DFT results

Ti2TaVN2 (P4mm), -1% biaxial strain in the (100) plane by DFT (PBEsol) → volume 11.5 Å3/atom
CuGe2As3 (Imm2) by r2SCAN+SOC → volume 22.0 Å3/atom
ordered In0.6Al0.4Sb0.4As0.6 (Imm2), +1% biaxial strain parallel to (010) by PET-OMat-S (machine-learned potential) → volume 30.0 Å3/atom
MgTaRh2 (P4/mmm) by optPBE-vdW → volume 15.9 Å3/atom
NaAg2AlF6 (Fm-3m), at 6 GPa by HSE06 hybrid DFT → volume 11.8 Å3/atom
PtPd3Ni2Si3 (Amm2), -0.75% biaxial strain parallel to (001) by DFT (PBEsol) → volume 12.9 Å3/atom
Mn3Pt (Pm-3n) by DFT (PBEsol) (remark: not the ground state) → volume 11.8 Å3/atom [experimental value: Mn3Pt (Pm-3m): volume 14.08 Å³/atom (diffraction)]
ordered Mg0.25Zn0.75HfN2 (C2) by DFT (PBEsol) → volume 13.4 Å3/atom